First-principles data

We ran DFT-PBEsol on HfAuCuZn in F-43m and found that its calculated energy gap is 0.0 eV.
We ran DFT-r2SCAN on Cu5Au3In in Imm2, orthorhombic and found that its calculated energy gap is 0.0 eV.
We ran PBEsol+DMFT on FePd4Co2Pt2 in C2/m, monoclinic and found that its calculated energy gap is 0.0 eV.
We ran sX-LDA on a sheet of SnGeS3 in P21/c, monoclinic (number of layers: 1) and found that its calculated energy gap is 2.3 eV. Experimentally, bulk SnGeS3 (P21/c) has a band gap of 2.23 eV.
When the (001) surface of Ti2As in Pnma (8.1 Å film) is calculated with r²SCAN+SOC, the calculated energy gap is 0.0 eV.
We ran rev-vdW-DF2 on a sheet of FeMoO4Cl in P4/nmm (1 layer) (remark: not the ground state) and found that its calculated energy gap is 0.7 eV.
We ran DFT-HSE06 on TaW4Mo4 in I4/mmm, tetragonal and found that its calculated energy gap is 0.0 eV.
When Fe2Pd3Ni in C2/m, monoclinic is calculated with DFT-HSE06, the calculated energy gap is 0.0 eV.
When a sheet of silver(I) tricyanomethanide (AgC4N3) in Ima2, orthorhombic (2 monolayers) is calculated with HISS, the calculated energy gap is 5.0 eV.
When TlAuI6 in C2/m, monoclinic is calculated with r²SCAN+SOC, the calculated energy gap is 1.1 eV.
When RhAl3 in P63/mmc, hexagonal is calculated with rev-vdW-DF2, the calculated energy gap is 0.0 eV.
We ran PBEsol+D3(BJ) on the (100) surface of Al2PAs in Pmn21 (3.9 Å film) and found that its calculated energy gap is 2.1 eV.
We ran DFT-HSE06 on InRuCo2C in Cmmm, orthorhombic and found that its calculated energy gap is 0.0 eV.
We ran DFT-HSE06 on Y3Cu4Si2(110) surface in C2/m, monoclinic (7.6 Å thick) and found that its calculated energy gap is 0.0 eV.
When the (11-20) surface of RbMgSbBr6 in P312 (14.1 Å film) is calculated with HSEsol, the calculated energy gap is 3.7 eV.
When a sheet of Hf3ZrTiSe10 in Cm, monoclinic (number of layers: 1) is calculated with HSE06+D3, the calculated energy gap is 1.0 eV.
When In3P2As(100) surface in Pmn21, orthorhombic (6.3 Å thick) is calculated with DFT-HSE06, the calculated energy gap is 1.2 eV.
When YbCuBi(10-10) surface in P63mc, hexagonal (15.9 Å thick) is calculated with r²SCAN+D4, the calculated energy gap is 0.0 eV.
We ran DFT-HSE06 on Mg6YSc3Co4 in Cm, monoclinic and found that its calculated energy gap is 0.0 eV.
When Hf5TiN5(100) surface in C2/m, monoclinic (14.1 Å thick) is calculated with DFT-r2SCAN, the calculated energy gap is 0.0 eV.
We ran DFT-PBEsol on ordered Hf1.5Zr0.5Pd(110) surface in P4mm, tetragonal (4.6 Å thick) and found that its calculated energy gap is 0.0 eV.
When Ag2PbMnCl6 in R-3, rhombohedral is calculated with BEEF-vdW, the calculated energy gap is 2.2 eV.
We ran HSEsol on BaPd2Al5(010) surface in Immm, orthorhombic (11.0 Å thick) and found that its calculated energy gap is 0.0 eV.
We ran DFT-r2SCAN on a (110) film of Ca3SnSe4 (slab thickness ca. 12 Å, Miller indices {100} in the underlying cubic lattice, Zn substitution at the outermost Ca positions) and found that its calculated energy gap is 0.3 eV.
When CaY2O2(100) surface in I4/mmm, tetragonal (3.9 Å thick) is calculated with DFT-HSE06, the calculated energy gap is 0.0 eV.
We ran DFT-HSE06 on HgZnSSe in Pm and found that its calculated energy gap is 1.0 eV.
We ran OFR2 on full-Heusler ScPd2Pb and found that its calculated energy gap is 0.0 eV.
We ran r²SCAN-L on Cr2Pd3Pt3 in Fmmm, orthorhombic and found that its calculated energy gap is 0.0 eV.
We ran DFT-HSE06 on the (100) surface of Sc2Cu2Sn in Cmmm (8.3 Å film) and found that its calculated energy gap is 0.0 eV.
We ran HISS+SOC on KBa2BiO5 in Immm, orthorhombic and found that its calculated energy gap is 3.8 eV.
We ran DFT-r2SCAN on a (010) film of AgAuCuSn (around 9 Å in thickness, indices relative to the ordered structure's axes, outermost Ag exchanged for In) and found that its calculated energy gap is 0.0 eV.
We ran HISS on PbSnSe2 in R3m and found that its calculated energy gap is 0.7 eV.